Simulation summary

Ir₃Co₂Ti₃ (P-62m), uniaxial strain ∥ [0001]: -3.6%, transverse dimensions constant
functional: MS-PBEl
density of electronic states g(E) within roughly 0.2 eV on either side of the Fermi level: 0.964 states/eV per atom

Zr₂N (P-31m), constrained to the Zr₂O lattice
functional: r2SCAN meta-GGA
density of electronic states g(E) within roughly 0.2 eV on either side of the Fermi level: 0.800 states/eV per atom

TiMoC (Pmn21)
functional: HSE12+SOC
density of electronic states g(E) within roughly 0.2 eV on either side of the Fermi level: 0.103 states/eV per atom

Au₅Ti (Cmmm), at 15 GPa
functional: BLYP
net spin moment: 0.13 μB/atom

GaPtLi (P6₃/mmc), constrained to the ZrPtGa lattice
functional: r2SCAN meta-GGA
mean nearest-neighbour distance: 2.705 angstrom
average of the 14 shortest interatomic distances from the Li site: 2.980 angstrom

GaCu₂Y₂ (Cmmm)
functional: HSEsol
remark: without LO-TO splitting
highest Γ-point phonon frequency: 210 1/cm

Te₃SeO₈ (Pm)
functional: rVV10
formation enthalpy: -1.00 eV atom⁻¹

Rb3Cd2Cl7 (I4/mmm)
functional: optB88-vdW
formation enthalpy: -1.81 eV atom⁻¹

MgCdSSe (Pmc21)
functional: r2SCAN meta-GGA
remark: without LO-TO splitting
highest Γ-point phonon frequency: 343 1/cm

wurtzite magnesium sulphide (P6₃mc)
functional: DFT (PBEsol)
mean phonon thermal conductivity κph at a temperature of 300 K: 29.67 W/m-K
κph(300 K) perpendicular to the c axis: 29.28 W/m-K
lattice thermal conductivity in the c direction at room temperature: 30.45 W/m-K
κl,avg (300 K, no isotope scattering): 31.01 W/m-K

strontium aluminum niobate (Fm-3m), uniaxial strain ε = -0.8% along [110]
functional: DFT (PBEsol)
energy difference ΔE with respect to the unstrained lattice: 0.673 meV/atom
axial stress under uniaxial loading (tensile positive): -2.311 GPa

AlGa₃PAs₃ (R3m), +2.4% biaxial strain parallel to (11-20)
functional: HSE06 hybrid DFT
remark: without LO-TO splitting
highest Γ-point phonon frequency: 369 1/cm

K4SnGeSe2Te2 (Pm)
functional: DFT (PBEsol)
compression modulus: 16 GPa

AgHf₃ (P4/mmm)
functional: HSE06 hybrid DFT
remark: doubtful
mean magnitude of the group velocity on the Fermi surface: 3.132 10⁵ m/s

SrAu5 (F-43m)
functional: DFT-LDA
average volume per atom: 19.2 Å3/atom
experiment: SrAu5 (P6/mmm): volume = 21.10 Å³/atom (diffraction)

yttrium oxyiodide (R-3m)
functional: HSE06+D3
D_calc: 5.430 g cm⁻³
mean nearest-neighbour distance: 2.532 angstrom
cell parameter a: 3.891 angstrom
c lattice constant: 32.44 angstrom
average of the 3 shortest interatomic distances from the I site: 3.121 angstrom

CrTiAs2 (P-3m1), on the lattice of CrHfAs2
functional: PBEsol+DMFT
largest long-lived d-shell local moment in the paramagnetic state: 3.415 μ_B
highest instantaneous on-site magnetic moment of the d electrons: 3.646 μ_B

Ti₃S₂Se₄ (P3m1), -1% biaxial strain parallel to (0001)
functional: PBEsol+DMFT
largest long-lived d-shell local moment in the paramagnetic state: 0.040 μ_B
highest instantaneous on-site magnetic moment of the d electrons: 1.478 μ_B
m*/m_band: 1.093

Cu₃AuPt₂ (P4/mmm)
functional: r2SCAN meta-GGA
D_calc: 15.69 g cm⁻³
mean nearest-neighbour distance: 2.600 angstrom
cell parameter a: 3.051 angstrom
c lattice constant: 8.845 angstrom
average of the 14 shortest interatomic distances from the Pt site: 2.775 angstrom

HfMoNi2Ge4 (P4mm)
functional: DFT (PBEsol)
net spin moment: 0.03 μB/atom

silver aluminium sulfide (R-3m)
functional: HSE06+BSE
index of refraction n at a wavelength of 589 nm accounting for electron-hole attraction: 2.920
experiment: AgAlS2 (chalcopyrite, I-42d): refractive index = 2.3

Al₃InAsSb₃ (P3m1), constrained to the InGa₃AsSb₃ lattice
functional: HSE06 hybrid DFT
theoretical smallest valence-to-conduction band gap at the same k-point: 0.280 eV

CaKI₂Br (P1), under biaxial strain of +3% in the (001) plane, other dimensions fixed
functional: PET-MAD-S 1.6+D3(BJ) (machine-learned potential)
energy difference ΔE with respect to the unstrained lattice: 7.760 meV/atom
average in-plane normal stress (+ tensile, − compressive): 0.949 GPa

SnGe₅ (Imm2)
functional: OFR2
density of electronic states g(E) within roughly 0.2 eV on either side of the Fermi level: 0.015 states/eV per atom